First-principles data

CuNi3(110) (space group P4/mmm), 7.0 Å thick film; r2SCAN+rVV10; net moment 0.52 μB/atom
HfNTa2(100) (space group P4/nmm), 8.1 Å thick film; DFT (r2SCAN); mean distance to the nearest neighbour 2.284 Å; distance between the film's outermost nuclei 6.590 Å; shortest distance between two atoms 1.983 Å
InNi4Zr (space group F-43m), Pd-for-Ni substitution (Pd_Ni), 1 of 16 replaced; DFT-LDA; density of states within about 0.4 eV of the Fermi level 0.832 states/eV per atom
Cu4MoNi3 (space group Pmm2); DFT (PBEsol); energy of formation 0.13 eV/atom
HgAsP, (11-20) film, about 9 Å thick (on the ordered crystal's own axes); hybrid DFT (HSE06) (remark: doubtful: this k-mesh is coarse for a metal); ionization energy 4.79 eV
strontium acetylide (SrC2) (space group C2/m); hybrid DFT (HSE06); lattice constant a 7.629 Å; lattice constant b 4.099 Å; lattice constant c 7.811 Å; density 3.187 g/cm³; mean distance to the nearest neighbour 1.751 Å; mean distance from Sr to its 9 nearest neighbours 2.906 Å; vs experiment: SrC2 (I4/mmm): density = 3.19 g/cm³ (pycnometry)
GeIr2SiTi2 (space group Pmn2_1); hybrid DFT (HSE06); computed band gap 0.00 eV
Cl2KTl(110) (space group Fm-3m), 10.6 Å thick film; hybrid DFT (HSE06); ionization energy 6.34 eV
Mg4NiRh3 (space group R-3m), neutral Rh vacancy (V_Rh) (8-fold site), supercell size: 32 atoms, reference: pure elements; DFT (PBEsol); defect formation energy 0.98 eV
TaW5 (space group C2/m), neutral W-on-Ta antisite, 36-atom cell, Ta-rich; DFT (PBEsol); defect formation energy 0.44 eV
cadmium monosulfide (CdS) (space group R3m), (11-20)-oriented surface, 4.1 Å thick film; DFT (r2SCAN); computed smallest direct gap 2.663 eV; vs experiment: bulk CdS (P63mc): band gap = 2.5 eV
Cu8Fe(100) (space group I4/mmm), 7.6 Å thick film; hybrid DFT (HSE06) (remark: not the ground state); net moment 0.40 μB/atom
B5P2AsBi2 (space group P1); hybrid DFT (HSE06); elastic Debye temperature 553.5 K
Br6CaCsIn(11-20) (space group P312), 14.4 Å thick film; hybrid DFT (HSE06); mean distance to the nearest neighbour 2.778 Å; distance between the film's outermost nuclei 14.39 Å; shortest distance between two atoms 2.499 Å
F3Li2Rb (space group I4/mmm); DFT (r2SCAN); lattice constant a 3.850 Å; lattice constant c 9.747 Å
AgAuCuPd(110) (space group P4mm), 8.1 Å thick film; EAM (force field); surface energy 1.29 J/m2
C3Ga4 (space group C2/m); DFT (PBEsol) (remark: doubtful: two programs disagree under PBEsol); median energy of the optical transitions 4.551 eV
CaGaRh2Si(100) (space group I4mm), 6.2 Å thick film; r2SCAN+D3(BJ); work function 4.07 eV
Ni5Se2Si (space group I4/mmm), free-standing 2D crystal, 3 layers thick; DFT (r2SCAN); density of states within about 0.2 eV of the Fermi level 0.542 states/eV per atom
KO3Tc(001) (space group P2_1/m), 13.0 Å thick film; hybrid DFT (HSE06); ionization energy 4.69 eV
Mg4CdTe5 (space group Cm); DFT (r2SCAN); lattice constant a 7.941 Å; lattice constant b 4.585 Å; lattice constant c 18.87 Å
SnTe3 (space group P4/mmm), In-for-Sn substitution (In_Sn), 1 of 8 replaced; DFT (r2SCAN); lattice constant a 4.495 Å; lattice constant c 6.407 Å; mean distance from the doped site to its 6 nearest neighbours 3.188 Å; change in volume per atom -0.221 %
As2LaMg2(10-11) (space group P-3m1), 10.0 Å thick film; PET-MAD-S 1.6 (machine-learned potential); surface energy 1.05 J/m2
Mo2Nb4W3(10-10) (space group P-3m1), 7.8 Å thick film; hybrid DFT (HSE06) (remark: doubtful); density of states within about 0.2 eV of the Fermi level 0.700 states/eV per atom